DFT results

crystal  symmetry  system  method  remark  result  experiment
monoclinic CoB2O4  C2/c  spins parallel  PBEsol  -  lattice parameter along the a axis 9.355 Å; unit-cell parameter b 5.476 Å; length of lattice vector c 4.384 Å; ρ 4.485 g cm⁻³; average nearest-neighbor distance 1.543 Å  CoB2O4 (C2/c): a = 9.346, b = 5.62, c = 4.433 Å (on the paper's own axes)
trigonal InMnVBr6 (indium manganese vanadium bromide)  P312  -  mBEEF  -  formation energy -1.13 eV per atom  -
trigonal intermetallic Nb3Cr2Mo4  P-3m1  -  r2SCAN-L  doubtful  average DOS within approximately ±0.2 eV of the Fermi level 0.658 states/eV per atom  -
monoclinic VWRu2Ni4Si10  C2  -  optB88-vdW  -  computed VBM–CBM gap 0.00 eV  -
trigonal intermetallic Hg7Ag2  P-31m  on the lattice of Au7Ag2  PBEsol+D3(BJ)  -  average DOS within approximately ±0.2 eV of the Fermi level 0.301 states/eV per atom  -
Ca2CrSbO6  C2/m  spins 120° spiral  PBEsol  -  largest atomic spin magnetic moment 2.689 μB; magnetic energy difference ΔE vs. the FM-start calculation 12.79 meV per Cr atom  Ca2CrSbO6 (P21/c): ordered moment 2.564 μB (for Cr, 2 K, neutron powder diffraction)
tetragonal Ca4Zn2N2BiSb  P4/mmm  +4.5% shear strain between [001] and [110]  HSE06  -  computed VBM–CBM gap 0.00 eV  -
tetragonal CoRuNi2Si4 (cobalt ruthenium nickel silicide)  P4mm  -  PET-OMat-S (machine-learned potential)  -  formation energy -0.47 eV per atom  -
S  P3221  at 1 GPa  PBEsol+D3(BJ)  -  computed min. direct gap 2.142 eV  -
cubic PoCl2  Fm-3m  -  MS1  -  average DOS within approximately ±0.2 eV of the Fermi level 1.115 states/eV per atom; Fermi-surface average of v_F 4.285 10⁵ m/s; structural energy difference relative to the P4/mmm form 217.3 meV atom⁻¹  -
rhombohedral CsRb3Gd4Se8 (cesium rubidium gadolinium selenide)  R-3m  -  PBEsol  -  volume 30.7 A^3/atom  -
Ti3Ru  Fm-3m  at 2.5 GPa  BEEF-vdW  -  volume 15.5 A^3/atom  -
monoclinic SiO2  Cc  +3% shear strain between [010] and [001]  PBEsol  -  average electron effective mass 0.56 m_e  SiO2 (amorphous): electron mass 0.5 m_e (film, tunnelling effective mass, thermally grown thin oxide, Fowler-Nordheim tunnelling)
Magnéli phase W10O29  -  +3.6% shear strain between [001] and [010]  PBEsol  doubtful: the cells may differ in a second way, such as a distortion that only some of them made, so their differences needn't come from the stated change  strain energy 3.284 meV atom⁻¹  -
tetragonal intermetallic FeAlSn  I4mm  on the lattice of FeAlGe  SCAN  -  magnetization M 0.33 μ_B/atom  -
tetragonal intermetallic Hf2TaRu  P4/mmm  -  rSCAN  -  formation energy -0.37 eV per atom  -
tetragonal intermetallic CdIn8  I4/mmm  -  LDA (VWN)  doubtful  average DOS within approximately ±0.2 eV of the Fermi level 0.414 states/eV per atom  -
tetragonal intermetallic Co4AuGa5  P4/mmm  -  LAK  -  magnetization M 0.26 μ_B/atom  -
orthorhombic F  Fmmm  -  HSE06+D3  -  computed VBM–CBM gap 6.02 eV  -
orthorhombic intermetallic Sr4PdAu3  Pmm2  -0.75% uniaxial strain along [001]  MACE-MPA-0 (machine-learned potential)  -  strain energy 0.222 meV atom⁻¹; axial stress under uniaxial loading (tensile positive) -0.321 GPa  -
trigonal intermetallic RhNiAl  P3m1  -  MS-B86bl  doubtful  volume 13.2 A^3/atom  -
YB2  P6/mmm  on the lattice of NpB2  r2SCAN  -  elastic constant C33 349.2 GPa; elastic constant C44 165.6 GPa; ν_VRH 0.170; longitudinal acoustic velocity (polycrystalline average) 8.833 km/s; polycrystalline shear wave velocity 5.568 km/s; Debye temperature from elastic wave velocities 807.9 K  -
Ta2RuCo3Ni2  Cmmm  -  HSE06  -  volume 12.9 A^3/atom  -
V6WPd  Pmmm  -  MACE-MPA-0 (machine-learned potential)  -  energy per atom referenced to the I4/mmm atomic arrangement -7.246 meV atom⁻¹  -
tetragonal Pb2SnZnS4 (lead tin zinc sulfide)  P4/mmm  -  PBEsol  -  formation energy -0.43 eV per atom  -
cubic intermetallic ScAgZnAl  F-43m  on the lattice of ScCuZnAl  HSE12  -  average DOS within approximately ±0.2 eV of the Fermi level 0.221 states/eV per atom; Fermi-surface average of v_F 10.52 10⁵ m/s; VRH shear modulus G 55.76 GPa; E_Hill 147.9 GPa; elastic constant C11 177.8 GPa; elastic constant C12 124.5 GPa  -
Co7Ag  P-6m2  -1.2% uniaxial strain along [11-20]  PBEsol  -  average DOS within approximately ±0.2 eV of the Fermi level 0.749 states/eV per atom; DOS spin polarization near E_F -58.78 %; largest atomic spin magnetic moment 1.630 μB; strain energy 1.243 meV atom⁻¹; axial stress under uniaxial loading (tensile positive) -3.050 GPa  -
stannite Cu2CdGeSe4  I-42m  -  SOGGA  -  formation energy -0.29 eV per atom  -
cubic FeNbF6 (iron niobium fluoride)  Fm-3m  spins alternating (311) planes  PBEsol  -  ρ 3.418 g cm⁻³; average nearest-neighbor distance 1.964 Å  -
monoclinic Ga3Al5PAs7  Pm  +0.8% uniaxial strain along [001]  PET-OMAD-S (machine-learned potential)  -  strain energy 0.520 meV atom⁻¹; axial stress under uniaxial loading (tensile positive) 0.910 GPa  -
monoclinic Nb2Sn3Se10 (niobium tin selenide)  C2/m  -  r2SCAN+rVV10  -  formation energy -0.61 eV per atom  -
orthorhombic K2SiAsP  Ima2  -1.6% uniaxial strain along [001]  PBEsol  -  volume 27.6 A^3/atom  -